{"compound": "FePtO4", "space_group": "Imm2, No. 44", "method": "HSE06", "remark": "doubtful", "theoretical band gap [eV]": 0.86}
{"compound": "Ti2NbSb", "space_group": "Ama2", "system": "-2.25% biaxial strain in the (001) plane, other dimensions held", "method": "OFR2", "density of states within about 0.2 eV of the Fermi level [states/eV per atom]": 1.276}
{"compound": "Sc3CuSiSe7", "space_group": "P6_3, No. 173", "method": "PBE0", "theoretical band gap [eV]": 2.94}
{"compound": "TiAg2Al", "space_group": "P4/mmm, No. 123", "method": "rMS-RPBEl", "net moment [μB/atom]": 0.29}
{"compound": "Mg2Zn3Se4Te", "space_group": "Imm2", "method": "HSE06", "lattice constant a [Å]": 4.148, "lattice constant b [Å]": 4.167, "lattice constant c [Å]": 29.53, "density [g/cm³]": 4.478, "mean distance to the nearest neighbour [Å]": 2.527}
{"compound": "Fe2IrB3", "space_group": "R32, No. 155", "method": "r2SCAN", "density of states within about 0.2 eV of the Fermi level [states/eV per atom]": 0.436, "shear modulus (Hill average) [GPa]": 158.7, "Young's modulus (Hill average) [GPa]": 406.8, "elastic constant C11 [GPa]": 446.4, "elastic constant C12 [GPa]": 230.6, "elastic constant C13 [GPa]": 194.1}
{"compound": "Mg2Ti2Ir2InAl", "space_group": "P-4m2, No. 115", "system": "-0.5% equibiaxial strain in (001)", "method": "WC", "remark": "doubtful", "mean electron mass [m_e]": 1.70}
{"compound": "rhombohedral perovskite LaAlO3", "system": "shear strain of +3.6% between the [1-100] and [11-20] directions", "method": "MGGAC", "hole mass (harmonic mean over directions) [m_e]": 1.521}
{"compound": "In4AlP4Sb", "space_group": "R3m, No. 160", "system": "+0.5% axial strain in the [0001] direction", "method": "PBEsol", "volume [Å³/atom]": 26.1}
{"compound": "ZrMoSe2Te2", "space_group": "P-3m1, No. 164", "method": "LDA", "theoretical band gap [eV]": 0.00}
{"compound": "InSH", "space_group": "Pm, No. 6", "system": "+2% strain along the [001] axis, no transverse cell relaxation", "method": "SCAN+rVV10", "theoretical smallest direct gap [eV]": 1.842}
{"compound": "Ba3Ge2Si2", "space_group": "Immm, No. 71", "method": "r2SCAN", "longest distance from Ge to its first shell of neighbours [Å]": 2.495}
{"compound": "tetragonal CaWO4", "system": "ε_biax = +3% in the (100) plane, all other strains zero", "method": "HSE06", "theoretical smallest direct gap [eV]": 5.596}
{"compound": "Bi2RuAlO6", "space_group": "R-3", "method": "LDA (VWN)", "net moment [μB/atom]": 0.10}
{"compound": "LuBiAl2O6", "space_group": "P4/mmm, No. 123", "method": "r2SCAN", "mean electron mass [m_e]": 0.42}
{"compound": "SbSeBr", "space_group": "P6_3mc, No. 186", "method": "rev-vdW-DF2", "bulk modulus [GPa]": 24}
{"compound": "CdV2S6", "space_group": "C2/m, No. 12", "method": "rev-vdW-DF2", "energy of formation [eV/atom]": -0.68}
{"compound": "Ru6CoNi3", "space_group": "P4mm", "system": "-2.4% biaxial strain in the (001) plane", "method": "SOGGA", "remark": "doubtful", "largest spin moment on one atom [μB]": 0.726}
{"compound": "C30H18", "space_group": "C2/c", "system": "at 6 GPa", "measured": "C30H18 (C2/c) at ambient pressure: volume = 10.65 Å³/atom (296 K, diffraction)", "method": "r2SCAN+D3(BJ)", "volume [Å³/atom]": 8.1}
{"compound": "cotunnite (PbCl2)", "space_group": "Pnma, No. 62", "measured": "band gap = 4.88 eV (orthorhombic, 298 K)", "method": "DSH", "theoretical smallest direct gap [eV]": 5.802}
{"compound": "chalcopyrite CuBSe2", "space_group": "I-42d", "method": "PBEsol", "hole mass (harmonic mean over directions) [m_e]": 0.333, "median energy of the optical transitions [eV]": 4.488}
{"compound": "Nb3Si5C8", "space_group": "P3m1, No. 156", "method": "SevenNet-l3i5 (machine-learned potential)", "bulk modulus [GPa]": 194}
{"compound": "Ti3S4SeTe", "space_group": "P3m1, No. 156", "system": "under 4 GPa", "method": "HSE06+D3(BJ)", "theoretical band gap [eV]": 0.00}
{"compound": "Co2AlCu", "space_group": "P4mm, No. 99", "method": "HSE06", "theoretical band gap [eV]": 0.00}